MoTeSe, 2D slab | GLLB-SC | hole eff. mass (directional harmonic avg.): 0.620 m_e
rhombohedral InGaZnO4 in R3m, rhombohedral, (11-20) surface plane, film thickness 6.7 Å | HSE06+D3(BJ)-ATM | computed bandgap: 3.03 eV [measured: bulk InGaZnO4 (R-3m): band gap = 3.5 eV (single crystal)]
NiSi2 in Fm-3m, neutral Ni-on-Si antisite, 24-atom cell | PBE | mean radial displacement of the defect's first coordination shell (positive outward): 0.099 Å | maximum host-atom displacement: 0.119 Å
Bi3SbO2S4, sheet | SCAN (remark: doubtful: it includes the strain energy of another functional's geometry) | formation energy from the elements: -0.57 eV atom⁻¹
ScB2, thin (11-20)-oriented layer, ≈11 Å thick, Sc → Al substitution at the outermost Sc sites | PBE | work function: 5.15 eV
TaNbC in P3m1 | PBEsol (remark: doubtful) | average vF: 3.191 10⁵ m/s
B20 MnSi | r2SCAN | density of states within about 0.4 eV of the Fermi energy: 0.466 states/eV per atom | DOS spin polarization near EF: -4.95 % | largest atomic spin magnetic moment: 2.063 Bohr magnetons [measured: ordered moment = 0.4 μB (B20, for Mn, approximate, helical ordered state)]
MgHg2 in I4/mmm | SevenNet-0 (machine-learned potential) (remark: doubtful: it relaxed to a cell whose proportions differ from the given one's by over 8%) | formation energy from the elements: -0.12 eV atom⁻¹ [measured: formation enthalpy = -60.5 kJ/mol (298 K, Knudsen effusion mass spectrometry)]
InGaAlAs3 in Imm2, (100) surface, 10.3 Å film | PBEsol | γ_surf: 0.67 J/m2
2H-Si0.5Ge0.5, (10-10) surface plane, H-terminated 16.9 Å slab | HSE06@PBE | IP: 4.62 eV
tetragonal SrZrO3 in I4/mcm, tetragonal | revPBE | volume: 14.4 Å³/atom [measured: SrZrO3 (Pnma): volume = 13.79 Å³/atom (diffraction)]
monoclinic GeSi2O6 in C2, monoclinic, Al atom occupying a Si lattice site (AlSi), x_Al = 25% | r2SCAN | cell spin magnetic moment: 1 Bohr magnetons | largest atomic spin magnetic moment: 0.238 Bohr magnetons
CsCl-type HfRu, (110) surface plane, film thickness 11.3 Å | r2SCAN | computed bandgap: 0.00 eV
hexagonal CsC8 in P6/mmm, hexagonal, (10-10) surface plane, film thickness 17.2 Å | PBEsol | mean nearest-neighbour distance: 1.617 Å | geometric slab thickness excluding atomic radii: 17.93 Å | minimum distance between any two atoms: 1.426 Å
RuRhGa2 in Fm-3m, (110) surface, 6.3 Å film | MACE-MPA-0 (machine-learned potential) | γ_surf: 1.62 J/m2
cubic ordered Sn0.125Ge0.875 in P-43m, cubic | PBE | density of states within about 0.4 eV of the Fermi energy: 0.071 states/eV per atom | Hill-averaged shear modulus GH: 38.13 GPa | polycrystalline Young's modulus (Hill): 92.70 GPa | ΔE_mix vs. Fd-3m Sn and Fd-3m Ge: 29.85 meV/atom | Poisson's ratio (Hill): 0.216 | Vickers hardness predicted by an empirical model: 5.758 GPa
α-cristobalite GeO2, (001) surface plane, film thickness 9.1 Å | PBE | IP: 8.08 eV
orthorhombic PdS2, 2D slab, thickness of 4 layers | LDA | IP: 5.13 eV
trigonal ordered WS0.5Se1.5 in P3m1, trigonal, neutral vacant S site (VS), 24 atoms per supercell, pure elements as reference | PBE+D3(BJ) | formation energy: 3.79 eV
tetrarooseveltite (BiAsO4) | PBEsol | formation energy from the elements: -1.33 eV atom⁻¹ [measured: BiAsO4 (phase not stated): formation enthalpy = -795.21 kJ/mol (298.15 K)]
cubic AuAgZn2 in Fm-3m, cubic, neutral vacant Zn site (VZn), 32 atoms per supercell, pure elements as reference | BLYP (remark: doubtful: it includes the strain energy of another functional's geometry) | formation energy: -0.09 eV
tetragonal NiRu in P4/mmm, tetragonal, (110) surface plane, film thickness 7.2 Å | r2SCAN | density of states within about 0.2 eV of the Fermi energy: 1.604 states/eV per atom
B20 CoSi in P2_13, cubic, Au atom occupying a Co lattice site (AuCo), substituted fraction x = 1/16 | MACE-MPA-0 (machine-learned potential) | substitutional energy: 2.98 eV
tungstenite (WS2) in P6_3/mmc, hexagonal, 2D slab, thickness of 3 layers | HSE06@PBE | computed minimum vertical band gap: 2.293 eV [measured: bulk WS2 (P63/mmc): smallest direct gap = 1.98 eV (300 K, A exciton transition energy, exciton binding not added)]